First-principles data

According to PBE+D3, a sheet of AuBr in P42/ncm (2 layers) has an E_vac − E_VBM of 5.03 eV.
According to r2SCAN0, chalcopyrite copper aluminum diselenide(110) surface (6.0 Å film) has an E_vac − E_VBM of 6.84 eV.
At the HSE06@PBE level, the (0001) surface of hexagonal Na3Sb in P63/mmc (9.5 Å film) shows an E_vac − E_VBM of 3.15 eV. As measured, Na3Sb (P63/mmc) has an ionisation energy of 3.1 eV (film, photoelectric threshold energy, photoemission threshold).
At the RPBE level, AlGaSb2(11-20) surface in R3m (4.4 Å film) shows an E_vac − E_VBM of 4.91 eV.
According to HSE06@PBE, rock-salt strontium oxide(001) surface (15.4 Å film) has an E_vac − E_VBM of 4.84 eV.
According to GGA-PBE, AlN3Sc2(10-10) surface in P-3m1 (10.7 Å film) has an E_vac − E_VBM of 3.90 eV.
At the DFT-LDA level, tellurium-I(0001) surface (6.0 Å film) shows an E_vac − E_VBM of 5.54 eV. In experiments on Te (P3121), the ionisation energy is 4.9 eV (sum of gap and electron affinity).
According to HSE06@PBE, an atomically thin sheet of tungsten disulfide (WS2) in P63/mmc (1 layer) has an E_vac − E_VBM of 5.95 eV. As measured, WS2 (R3m) has an ionisation energy of 5.74 eV (film, 1 layer).
According to GGA-PBE, As4Ga3In(010) surface in Cm (10.2 Å film) has an E_vac − E_VBM of 5.01 eV.
At the DFT-LDA level, a sheet of WMoS2Se2 in Cm (1 layer) shows an E_vac − E_VBM of 5.67 eV.
According to optB86b-vdW, an atomically thin sheet of SSeSi in P3m1 (2 layers) (remark: doubtful) has an E_vac − E_VBM of 5.56 eV.
At the r²SCAN level, InN2Sc(010) surface in C2/m (8.1 Å film) shows an E_vac − E_VBM of 4.25 eV.